Computed values

tetragonal sodium aluminum iodide [I-4] was studied in PBEsol, where its volume equals 45.3 Å³/atom. When NaAlI4 (Pnma) is measured, the volume is 41.29 Å³/atom (diffraction).
Within HSE06, tetragonal TiAg3 [I4/mmm] is found to have a volume of 17.4 Å³/atom.
orthorhombic InTeS [Cmcm] was studied in HISS, where its volume equals 26.0 Å³/atom.
Within HSE06, orthorhombic magnesium ditelluride [Pnnm] is found to have a volume of 30.1 Å³/atom. As measured, MgTe2 (Pa-3) has a volume of 28.89 Å³/atom (diffraction).